{"formula": "rhombohedral sodium bismuth sulfide(10-14)", "sg": "R-3m", "xc": "r²SCAN", "E_vac − E_VBM [eV]": 5.0}
{"formula": "orthorhombic Sr5As4(100)", "sg": "Cmce", "xc": "r²SCAN+rVV10", "surface energy [J/m²]": 0.8}
{"formula": "triclinic KAsP2O7", "sg": "P-1", "xc": "HSE06, on the structure from r²SCAN, of the electrons alone, at long wavelengths", "optical birefringence from the HSE06 hybrid functional": 0.101, "n (HSE06)": 1.666}
{"formula": "monoclinic strontium chromate", "xc": "HSE", "theoretical smallest direct band-gap energy Eg,dir [eV]": 4.31, "theoretical band gap including spin-orbit coupling [eV]": 4.28, "measured": "band gap 2.44 eV (powder, UV-visible diffuse reflectance)"}
{"formula": "orthorhombic ScTi3C4", "sg": "Cmmm", "xc": "r²SCAN", "atomic volume [Å³/atom]": 11}
{"formula": "tetragonal Co4Ni3Cu", "sg": "I4/mmm", "xc": "r²SCAN", "atomic volume [Å³/atom]": 11}
{"formula": "hexagonal HgGe4O2N4", "sg": "P-6", "case": "temperature: 300", "xc": "Boltzmann equation in PET-MAD, on a structure that the potential relaxed and DFT didn't", "relative coherence contribution to the lattice thermal conductivity at 300 K (BTE, machine-learned potential) [%]": 6.52, "relative contribution of four-phonon processes to the scattering of heat-carrying modes at 300 K, from the Boltzmann transport equation with a machine-learned potential [%]": 11.1, "MLIP-BTE mean free path Λ50 at 50% thermal conductivity accumulation at 300 K [nm]": 19.6, "a-axis lattice thermal conductivity at 300 K (BTE, machine-learned potential) [W/(m K)]": 2.07, "κph,b (300 K, MLIP + BTE) [W/(m K)]": 2.07, "lattice thermal conductivity along [001] at 300 K obtained by solving the BTE with MLIP force constants [W/(m K)]": 20.91}
{"formula": "rhombohedral NaSc2ZrO2N2", "sg": "R-3m", "xc": "r²SCAN+rVV10", "polarization-dependent reflectance difference (633 nm) [points]": 25}
{"formula": "tetragonal Ni3PtZn4", "sg": "I4/mmm", "xc": "r²SCAN", "electrical resistivity of a square nanowire 8 nm wide at 300 K (r2SCAN) [μΩ-cm]": 11.0}
{"formula": "Tl3SbS3", "sg": "R3m", "case": "(12-32) surface", "xc": "r²SCAN+rVV10", "surface energy [J/m²]": 0.3}
{"formula": "tetragonal zirconium germanate", "sg": "I41/amd", "case": "temperature: 300", "xc": "Boltzmann equation in PET-MAD, on a structure that the potential relaxed and DFT didn't", "directionally averaged lattice contribution to the thermal conductivity at 300 K (MLFF + BTE) [W/(m K)]": 16.08, "BTE-calculated κ_latt in the direction of easiest heat flow at 300 K (ML interatomic potential) [W/(m K)]": 19.64, "lattice thermal conductivity along the least conductive direction at 300 K (BTE, machine-learned potential) [W/(m K)]": 14.30, "ratio of maximum to minimum directional lattice thermal conductivity at 300 K from the Boltzmann transport equation with a machine learning interatomic potential": 1.37, "MLIP-BTE average κ_lat at 300 K with no isotope scattering [W/(m K)]": 16.40, "MLIP-predicted mean relative line width of the phonon modes at 300 K from the Peierls-Boltzmann equation [%]": 1.18}
{"formula": "orthorhombic BaIn2Se4", "sg": "Fddd", "xc": "HSEsol", "theoretical smallest direct band-gap energy Eg,dir [eV]": 2.63, "theoretical band gap including spin-orbit coupling [eV]": 2.50, "ρ [g cm⁻³]": 5.27, "signed distance to the hull of all other phases (positive above) [meV per atom]": -45, "measured": "band gap 2.62 eV (single crystal, 11 K, optical energy gap)"}
{"formula": "Pb2Se5", "sg": "C2", "xc": "r²SCAN", "r2SCAN electronic dielectric constant": 12.20}
{"formula": "rhombohedral ZnBeTe2", "sg": "R3m", "xc": "HSE", "theoretical smallest direct band-gap energy Eg,dir [eV]": 2.97}
{"formula": "monoclinic FeTi2SbO8", "sg": "C2/m", "xc": "r²SCAN+U", "shear modulus of elasticity [GPa]": 113, "Young's modulus [GPa]": 289}
{"formula": "monoclinic Bi3Ni2TaO9", "sg": "P21/c", "xc": "r²SCAN+U", "net magnetic moment μ [μ_B/atom]": 0.0}
{"formula": "rhombohedral Ca2HfSnO6", "sg": "R3", "xc": "r²SCAN", "atomic volume [Å³/atom]": 13}
{"formula": "rhombohedral ScWC2(10-14)", "sg": "R-3m", "xc": "r²SCAN", "work function φ [eV]": 3.8}
{"formula": "ZnInPS", "sg": "R3m", "case": "temperature: 300, grain: 20, mass of: Zn, mass: 112.4", "xc": "Boltzmann equation in r²SCAN+rVV10, with Zn's mass set to 112.4", "relative coherence contribution to the lattice thermal conductivity at 300 K (BTE, r2SCAN, one element's mass changed) [%]": 0.47, "four-phonon contribution to the total scattering rate of heat-carrying phonons at 300 K with one element's mass modified (BTE, r2SCAN) [%]": 16.1, "κ-weighted median phonon MFP at 300 K with mass substitution on one element (Boltzmann transport, r2SCAN meta-GGA) [nm]": 156.5, "κL along a at 300 K (BTE, r2SCAN, one element's mass modified) [W/(m K)]": 11.47, "r2SCAN lattice thermal conductivity κ_lat in the b direction at 300 K from the Boltzmann transport equation with one element's mass altered [W/(m K)]": 11.47, "c-axis lattice thermal conductivity at 300 K from the Boltzmann transport equation in r2SCAN with the atomic mass of one element altered [W/(m K)]": 13.92}
{"formula": "tetragonal Ba3RuH6O", "sg": "P4/mbm", "xc": "Meep, on r²SCAN with the gap of HSE06", "wire grid polarizer contrast ratio at 193 nm [dB]": 40.2, "transmission of the wire grid at 193 nm [%]": 26}
{"formula": "tetragonal ScSiSe", "sg": "P4/nmm", "xc": "r²SCAN", "ρ [g cm⁻³]": 4.47, "signed distance to the hull of all other phases (positive above) [meV per atom]": 165, "cohesive energy of the solid [eV/atom]": 4.87, "total DOS at the Fermi energy [per eV per atom]": 0.35}
{"formula": "CsTiWO4(AsO4)", "sg": "P3", "xc": "r²SCAN", "theoretical smallest direct band-gap energy Eg,dir [eV]": 3.44}
{"formula": "tetragonal CuAl3", "sg": "P4/mmm", "xc": "GGA-PBEsol", "ΔEf [eV/atom]": -0.1}
{"formula": "monoclinic Sc14TiS18", "sg": "C2/m", "xc": "r²SCAN", "shear modulus of elasticity [GPa]": 59, "Young's modulus [GPa]": 144}
{"formula": "orthorhombic Co2Pt", "sg": "Cmcm", "xc": "r²SCAN", "ΔEf [eV/atom]": -0.1}
{"formula": "monoclinic KInSb4", "sg": "C2", "case": "temperature: 600, bands: hse06, carriers: electrons, doping: 19", "xc": "strained cells' levels (r²SCAN, without spin-orbit coupling)", "electron deformation potential [eV]": 1.8}
{"formula": "hexagonal Pt2SbTe2", "sg": "P63/mmc", "xc": "r²SCAN+D4", "bulk modulus [GPa]": 63}
{"formula": "half-Heusler MgCuSb", "xc": "r²SCAN+rVV10", "net magnetic moment μ [μ_B/atom]": 0.0}
{"formula": "tetragonal HgZnSnTe4", "sg": "I-4", "case": "temperature: 300", "xc": "Boltzmann equation in r²SCAN+rVV10", "average κL at 300 K (BTE, r2SCAN) [W/(m K)]": 1.45, "worst-direction phonon thermal conductivity kph at 300 K (Boltzmann transport, r2SCAN) [W/(m K)]": 1.44, "κL,max/κL,min at 300 K (r2SCAN, BTE)": 1.01, "average relative linewidth ⟨Γ/ω⟩ at 300 K from the r2SCAN phonon Boltzmann equation [%]": 1.69, "fractional contribution of intermode tunnelling to κph at T = 300 K from the phonon Boltzmann equation in r2SCAN [%]": 2.94}
{"formula": "orthorhombic BeMoTe", "sg": "Cmcm", "xc": "r²SCAN", "atomic volume [Å³/atom]": 18}
{"formula": "cubic Ta2VRh(110)", "sg": "Fm-3m", "xc": "r²SCAN", "work function φ [eV]": 4.6}
{"formula": "orthorhombic iodine monobromide", "sg": "Cmcm", "xc": "HSE06+D3", "theoretical smallest direct band-gap energy Eg,dir [eV]": 2.57, "ρ [g cm⁻³]": 4.80, "signed distance to the hull of all other phases (positive above) [meV per atom]": -32, "measured": "IBr (orthorhombic, Cmc21): density 4.416 g/cm³ (279 K)"}